Simulation summary

hexagonal K3Bi in P63/mmc was studied in LDA, where its volume equals 41.0 Å³ per atom. In the lab, it shows a volume of 45.17 Å³/atom (diffraction).
Al2 In1 N3 in Imm2, No. 44 ((010) biaxial strain, ε = +1%) was studied in r²SCAN, where its volume equals 12.1 Å³ per atom.
Within r²SCAN, O3 Sb1 Y1 in R3m, No. 160 is found to have a CBM effective mass of 0.68 mₑ.
Na3 O4 Ta1 in C2/m, No. 12 was studied in v2-sregTM (remark: doubtful), where its directionally averaged hole effective mass (harmonic mean) equals 1.557 mₑ.